{"compound": "gallium(II) sulfide (GaS)", "space_group": "P6_3mc, hexagonal", "system": "2D sheet, N = 3 layers", "method": "PBE0@PBE", "theoretical smallest direct gap [eV]": 3.465, "measured": "bulk GaS (P63/mmc): smallest direct gap = 2.83 eV (single crystal, 298 K, E0 reflection peak at zone centre, possibly excitonic, same for both polarizations)"}
{"compound": "6H-cadmium(II) iodide", "space_group": "P-3m1, trigonal", "system": "2D sheet, number of layers: 1", "method": "r2SCAN+rVV10", "theoretical smallest direct gap [eV]": 3.093, "measured": "CdI2 (P63mc): smallest direct gap = 3.8 eV (at an unstated temperature, by optical reflectivity, on a single crystal)"}